DFT results

rock-salt NaBr, +3% biaxial strain in the (111) plane, other dimensions held by GW (G0W0@LDA) → calculated smallest direct gap 6.367 eV; vs experiment: unstrained NaBr (NaCl structure, Fm-3m): band gap 7.5 eV (approximate value)
antifluorite Mg2Sn (Fm-3m), +1% biaxial strain in the (001) plane by PET-OMat-S (machine-learned potential) → volume 26.6 Å³/atom; vs experiment: unstrained Mg2Sn (Fm-3m): volume 25.73 Å³/atom (diffraction)
AuCu3-type YIn3, +1% biaxial strain in the (001) plane by PET-MAD-S 1.6 (machine-learned potential) → volume 24.8 Å³/atom; vs experiment: unstrained YIn3 (Pm-3m): volume 24.33 Å³/atom (diffraction)
ScGaN2 (P3m1), +3% biaxial strain in the (0001) plane by GGA-PBEsol → shear modulus (Hill average) 49.95 GPa, Young's modulus (Hill average) 132.4 GPa, elastic constant C11 237.4 GPa, elastic constant C12 113.4 GPa, elastic constant C13 113.1 GPa
rhombohedral NaN3 by LDA → hole mass (harmonic mean over directions) 2.092 m_e
YNi2B2C (I4/mmm) by GGA-PBE → density of states within about 0.2 eV of the Fermi level 0.493 states/eV per atom
hexagonal BaAlGe (No. 187) by PET-OMAD-S (machine-learned potential) → elastic constant C44 34.28 GPa, Poisson's ratio (Hill average) 0.196, longitudinal speed of sound in a polycrystal 4.351 km/s, transverse speed of sound in a polycrystal 2.676 km/s, elastic Debye temperature 291.2 K
body-centered cubic Li by GGA-PBEsol (remark: doubtful) → mean linear thermal expansion coefficient at 300 K 35.54 10⁻⁶/K; vs experiment: linear thermal expansion coefficient 46 10⁻⁶/K (293 K, recommended value)
fluorite-type CoSi2, at 20 GPa by GGA-PBE → density of states within about 0.2 eV of the Fermi level 0.314 states/eV per atom, mean Fermi velocity 7.884 10⁵ m/s
B1 ScN, +1.5% biaxial strain in the (001) plane by GGA-PBEsol → density 4.299 g/cm³, mean distance to the nearest neighbour 2.217 Å, shortest distance from N to its first shell of neighbours 2.217 Å, longest distance from N to its first shell of neighbours 2.267 Å, strain normal to the (001) plane -0.726 %; vs experiment: unstrained ScN (cubic, Fm-3m): density 4.21 g/cm³ (theoretical (fully dense) density)
hcp Hf (No. 194) by GGA-PBEsol → volume 21.6 Å³/atom; vs experiment: volume 22.38 Å³/atom (diffraction)
cubic ZnTe, +0.5% biaxial strain in the (001) plane by LAK → calculated smallest direct gap 1.726 eV; vs experiment: unstrained ZnTe (zinc blende, F-43m): band gap 2.25 eV
LiF (Fm-3m) by GGA-PBEsol (remark: without LO-TO splitting) → top optical phonon 315 cm-1; vs experiment: highest zone-centre phonon 305.2 cm⁻¹
tetragonal NiCuAl (No. 107) by GGA-PBE → density of states within about 0.2 eV of the Fermi level 0.442 states/eV per atom, mean Fermi velocity 6.638 10⁵ m/s
cubic ZrN, +1.5% uniaxial strain along [110] by GGA-PBEsol → volume 11.9 Å³/atom; vs experiment: unstrained ZrN (Fm-3m): volume 11.99 Å³/atom (diffraction)
tetragonal Nb2CN (No. 123) by GGA-PBEsol → lowest optical phonon at the zone centre (negative if imaginary) 162.3 cm⁻¹